Simulation summary

Task: estimate the DFT-PBE result for ZrPt3Se8 in P2/m (at 6 GPa).
Answer: DOS within ~0.4 eV of EF 0.293 states/eV per atom

Q: What does DFT-r2SCAN give for Sc3Ga2AlN6 in Cm, No. 8 (+0.8% isotropic strain within the (100) plane)?
A: The electron band mass is 0.33 m0.

Task: estimate the DFT-PBE result for TaNb2P3 in P-6m2, No. 187.
Answer: theoretical density 7.949 g cm⁻³, mean NN distance 2.545 Å, cell length a 3.327 Å, cell parameter along the c axis 10.02 Å and ⟨d⟩ from the P site to its 6 NNs 2.545 Å

Q: What does DFT (LDA) give for Hf5SiN8 in R-3m, No. 166?
A: The electron band mass is 0.33 m0.

Task: estimate the DFT-r2SCAN result for rock-salt GaN in Fm-3m, No. 225.
Answer: ΔEf -0.21 eV/atom
Measurements on GaN (P63mc) find a formation enthalpy of -37.7 kcal/mol (standard heat of formation extracted from N2 equilibrium pressure curve, equilibrium N2 pressure).

Task: estimate the DFT-PBE result for bixbyite Sc2O3.
Answer: electron band mass 1.14 m0

Task: estimate the PET-MAD-S 1.6 (machine-learned potential) result for KScHf2O6 in Amm2, No. 38 (at p = 7.5 GPa).
Answer: cell volume per atom 13.1 Å^3/atom

Task: estimate the Tersoff (force field) result for SiGe in P3m1, No. 156.
Answer: cell volume per atom 21.3 Å^3/atom

Q: What does GW (G0W0 from LDA) give for tetragonal BaTiO3?
A: The calculated VBM–CBM gap is 3.40 eV.
Experimentally, it has a band gap of 3.2 eV.

Q: What does DFT (LDA) give for Mg2C in Fm-3m, No. 225?
A: The bulk modulus is 103 GPa.
Experimentally, it has a bulk modulus of 87 GPa (cubic).

Q: What does DFT (LDA) give for cubic GeTe?
A: The ΔEf is -0.09 eV/atom.
As measured, GeTe (R3m) has a formation enthalpy of -33.5 kJ/mol.

Task: estimate the MACE-MPA-0 (machine-learned potential) result for K3NaCrCl6 in R-3m, No. 166 (at p = 8 GPa).
Answer: cell volume per atom 22.3 Å^3/atom